DFT results

1. Cs3AsO2S2 (Imm2): r2SCAN meta-GGA ΔH_f -1.44 eV/atom
2. Ni6Ga2In (#12), constrained to the Ni6Ga2Al lattice: HSE06 hybrid DFT DOS near E_F (about ±0.2 eV) 0.399 states/eV per atom
3. Sc2HfTiRu2Co2 (#99), applied [001]–[110] shear of +3.38%: MGGAC magnetic moment per atom 0.10 μ_B/atom
4. PbZrSn2O7 (#11): GGA-PBEsol ΔH_f -2.09 eV/atom
5. ZnP2 (#160), +1% (11-20) biaxial strain, out-of-plane dimension fixed: BEEF-vdW DOS near E_F (about ±0.2 eV) 0.361 states/eV per atom, average Fermi velocity 8.534 10⁵ m/s
6. Zr2NbReS8 (#44), uniaxially strained by +0.75% along [001]: r2SCAN+D3(BJ) a 3.364 angstrom, cell parameter along the b axis 24.59 angstrom, unit-cell edge length c 5.897 angstrom, ρ 4.888 g cm⁻³, mean distance to the closest neighbouring atom 2.468 angstrom, distance from niobium to the closest atom in its first coordination shell 2.499 angstrom
7. anti-ReO3-type Na3N: DFT-LDA atomic volume 24.6 Å³ per atom [experiment: volume 26.37 Å³/atom (293 K, diffraction)]
8. NbN (Fm-3m): r2SCAN meta-GGA (remark: doubtful) DOS near E_F (about ±0.2 eV) 0.434 states/eV per atom, elastic constant C11 678.0 GPa, ν_VRH 0.326, longitudinal wave velocity of the polycrystalline aggregate 7.735 km s⁻¹ [experiment: C11 608 GPa (295 K, neutron scattering), Poisson's ratio 0.26 (sound velocity); NbN (hexagonal epsilon-NbN, P63/mmc): longitudinal speed of sound 8.77 km/s (ceramic, 300 K, ultrasonic interferometry)]
9. GeSiC (#119), (001)-plane biaxial strain: +1.5%: r2SCAN meta-GGA strain perpendicular to the (001) plane -1.018 %
10. Fe5Pt2PdNi2 (#123), (100)-plane biaxial strain: +2.4%: SCAN+rVV10 magnetic moment per atom 1.75 μ_B/atom
11. Ba2Zn7Ga (P-4m2): r2SCAN meta-GGA DOS near E_F (about ±0.2 eV) 0.605 states/eV per atom
12. Li3AsO4 (#218): HSE06+BSE ground-state direct-exciton binding energy 1.044 eV, optical reflectivity at a wavelength of 589 nm 7.898 %, index of refraction at 589 nm 1.782
13. Ta5Mn4Ir (#123), uniaxially strained by +2.4% along [110]: HSE06 hybrid DFT DOS near E_F (about ±0.2 eV) 0.408 states/eV per atom
14. Hg4ZnSe4Te (#44), (001)-plane biaxial strain: +1%: r2SCAN meta-GGA atomic volume 29.5 Å³ per atom
15. Cr (Im-3m), +1% biaxial strain in the (001) plane: GGA-PBEsol DOS near E_F (about ±0.2 eV) 0.706 states/eV per atom, average Fermi velocity 5.197 10⁵ m/s, energy relative to the unstrained structure 3.352 meV per atom, direction-averaged in-plane stress σ_ip (positive for tension) 5.615 GPa
16. NiPd4Se (#12): r2SCAN meta-GGA atomic volume 14.7 Å³ per atom